First-principles data

DFT (PBEsol) predicts that Ta3MoGeP3 (Amm2) has an elastic Debye temperature of 437.3 K.
HSE12 gives La2NiO2 (I4/mmm) (at the lattice parameters of La2NiN2) a computed band gap of 0.00 eV.
DFT (PBEsol) predicts that MgZrPdCu (F-43m) has a volume of 16.4 Å³/atom.
HSE06 hybrid DFT gives disodium oxide (Pnma) a computed smallest direct gap of 3.492 eV.
r2SCAN meta-GGA gives Na2In2SeTe3 (C2) a hole mass (harmonic mean over directions) of 0.492 m_e, a shear modulus (Hill average) of 6.64 GPa, a Young's modulus (Hill average) of 18.13 GPa, a Poisson's ratio (Hill average) of 0.365 and a longitudinal speed of sound in a polycrystal of 2.718 km/s.
TPSS predicts that BaSrCa2O4 (Cmmm) has an energy of formation of -2.74 eV/atom.
r²SCAN+D3(BJ) gives 1T-silicon ditelluride a volume of 27.8 Å³/atom.
DFT (PBEsol) gives Cd2InPN4 (Pmn2_1) a volume of 13.3 Å³/atom.
DFT (PBEsol) gives lithium zinc phosphide (P4/nmm) (remark: without LO-TO splitting) a top optical phonon of 370 cm-1. In experiments on LiZnP (F-43m), the highest zone-centre phonon is 363 cm⁻¹ (Raman scattering).
MACE-MPA-0 (machine-learned potential) gives Ru3Pt2Ni (P4/mmm) (biaxial ε_∥ = +0.75%, (100) plane) a volume of 14.1 Å³/atom.
SCAN+rVV10 gives Ca2MgSe3 (P-3m1) a mean electron mass of 0.42 m_e.
DFT (PBEsol) gives Y2ScInN4 (P4/mmm) (-1.5% biaxial strain in the (001) plane, other dimensions held) an energy relative to the unstrained cell of 8.709 meV/atom and a mean in-plane stress, positive in tension of -7.057 GPa.
LDA (VWN) predicts that PdO2 (P-3m1) has a mean electron mass of 0.73 m_e.
DFT (PBEsol) gives SrMg5 (F-43m) a phonon-limited resistivity at 300 K of 15.6 μΩ cm.
OFR2 gives B2 LuZn (Pm-3m) a density of states within about 0.2 eV of the Fermi level of 0.738 states/eV per atom, a mean Fermi velocity of 4.683 10⁵ m/s, a Drude plasma energy (mean over directions) of 5.001 eV and a resistivity times mean free path, ρλ (mean over directions) of 10.71 10⁻¹⁶ Ω m².
r2SCAN meta-GGA predicts that tetragonal scheelite BVO has a volume of 12.7 Å³/atom. When BiVO4 (Pbcn) is measured, the volume is 13.51 Å³/atom (diffraction).
DFT (PBEsol) predicts that Zr4Ta4HgAu3 (I4mm) has a volume of 18.9 Å³/atom.
PET-MAD-S 1.6+D3(BJ) (machine-learned potential) gives SrCd2F6 (P-31m) a lowest optical phonon at the zone centre (negative if imaginary) of 42.94 cm⁻¹.
r2SCAN meta-GGA gives NaIrS2 (R3m) a lattice constant a of 3.639 Å, a lattice constant c of 18.98 Å, a density of 6.392 g/cm³ and a mean distance to the nearest neighbour of 2.523 Å.
r2SCAN meta-GGA gives MgZn2S3 (R3m) a computed band gap of 2.98 eV.
r2SCAN meta-GGA gives Sc6Bi2SbS3 (C2/m) an energy of formation of -1.47 eV/atom.
optB88-vdW predicts that AuGeAs2 (C2/m) (biaxial ε_∥ = -0.75%, (010) plane) has a volume of 20.7 Å³/atom.
AM05 gives ZnY3C (Pm-3m) an energy of formation of -0.25 eV/atom.
SevenNet-l3i5 (machine-learned potential) predicts that SrHfP2O8 (P-3) has a bulk modulus of 70 GPa.
M08-HX gives Ga3Al5As8 (P3m1) a computed smallest direct gap of 4.293 eV.
mBEEF gives magnesium sulphide (P4_2/mnm) a volume of 23.5 Å³/atom. In the lab, MgS (Fm-3m) shows a volume of 17.61 Å³/atom (diffraction).
HSE12 gives Ba3GeO5 (P-43m) a volume of 19.0 Å³/atom.
DFT (PBEsol) predicts that AgLaRu2Ge2 (P4mm) has a lowest optical phonon at the zone centre (negative if imaginary) of 69.77 cm⁻¹.
r2SCAN meta-GGA gives CaCdAsH (P6_3mc) (at the lattice parameters of CaCdPH) a static permittivity of 13.8.
PET-MAD-S 1.6 (machine-learned potential) predicts that Ag2InF5 (Immm) (remark: without LO-TO splitting) has a top optical phonon of 571 cm-1.
PET-OMat-S (machine-learned potential) gives PbSn5Se6 (C2/m) (+3.6% shear deformation between [001] and [010]) an energy relative to the unstrained cell of 2.797 meV/atom and a shear stress of 0.890 GPa.
DFT (PBEsol) predicts that Sn7S5SeTe (R3m) (at the lattice parameters of Pb7S5SeTe) has a mean distance to the nearest neighbour of 2.874 Å and a mean distance from the Sn site to its 6 nearest neighbours of 3.011 Å.